Computed values

Within LDA, BP in R3m is found to have a bulk modulus B of 70 GPa. Experiment gives BP (zinc blende, F-43m) a bulk modulus of 173 GPa (elastic measurements).
Co2RuNi in P-6m2 was studied in MACE-MPA-0 (machine-learned potential) (remark: not the ground state), where its bulk modulus B equals 214 GPa.
Ge7Si3 in R3m was studied in SevenNet-l3i5 (machine-learned potential), where its bulk modulus B equals 71 GPa.
MgCd2HgTe4 in Cm was studied in PBE, where its bulk modulus B equals 38 GPa.
In2GaSb3 in P3m1 was studied in PET-MAD-S 1.6 (machine-learned potential), where its bulk modulus B equals 44 GPa.
Within MACE-MPA-0+D3(BJ) (machine-learned potential), PbGeO3 in Cmcm is found to have a bulk modulus B of 113 GPa. Measurements on PbGeO3 (Pm-3m) find a bulk modulus of 196 GPa (powder, Birch-Murnaghan fit to diamond-anvil-cell P-V data).
Within MACE-MPA-0 (machine-learned potential), BaSnO2Te in P4/mmm is found to have a bulk modulus B of 60 GPa.
AuCu3-type YSn3 in Pm-3m was studied in MACE-MPA-0 (machine-learned potential), where its bulk modulus B equals 60 GPa.
Within SevenNet-l3i5 (machine-learned potential), CdO in P63mc is found to have a bulk modulus B of 100 GPa. Experiment gives CdO (Fm-3m) a bulk modulus of 140 GPa.
Ni4GeSi3 in R3 was studied in PET-OMat-S (machine-learned potential), where its bulk modulus B equals 163 GPa.
Li2NbTaO6 in R-3 was studied in PBE, where its bulk modulus B equals 143 GPa.
Within PET-MAD-S 1.6 (machine-learned potential), HfS in P63mc is found to have a bulk modulus B of 110 GPa.
Within PET-OMAD-S (machine-learned potential), Sc2InAlN4 in P4/mmm (lattice fixed to that of Sc2GaAlN4) is found to have a bulk modulus B of 247 GPa.
Na6LiAgS4 in C2/m was studied in PET-OMat-S (machine-learned potential), where its bulk modulus B equals 28 GPa.
W4Hf3Si5 in Cm was studied in PET-MAD-S 1.6 (machine-learned potential), where its bulk modulus B equals 162 GPa.
CdBe3S3Se in P3m1 was studied in PBEsol, where its bulk modulus B equals 78 GPa.
BaSrHf2O6 in P4/mmm (lattice fixed to that of BaSrTi2O6) was studied in PET-OMAD-S (machine-learned potential), where its bulk modulus B equals 304 GPa.
Hf2NbNiSi4 in Pm was studied in MACE-MPA-0 (machine-learned potential), where its bulk modulus B equals 164 GPa.
Within PBE, body-centered cubic Nb is found to have a bulk modulus B of 170 GPa. As measured, Nb (Im-3m) has a bulk modulus of 170.3 GPa (bcc).
Within PET-OMat-S (machine-learned potential), ZrNbMo2N4 in P2/m is found to have a bulk modulus B of 291 GPa.
L12 Au3Ag in Pm-3m was studied in EAM (force field), where its bulk modulus B equals 156 GPa.
Within PET-OMat-S (machine-learned potential), Na4Co4PAs3 in Pmm2 is found to have a bulk modulus B of 41 GPa.
PbCdSb4O12 in P-31m was studied in SevenNet-l3i5 (machine-learned potential), where its bulk modulus B equals 97 GPa.
Pt2Pd2GeNi in Pmmm was studied in SevenNet-l3i5 (machine-learned potential), where its bulk modulus B equals 159 GPa.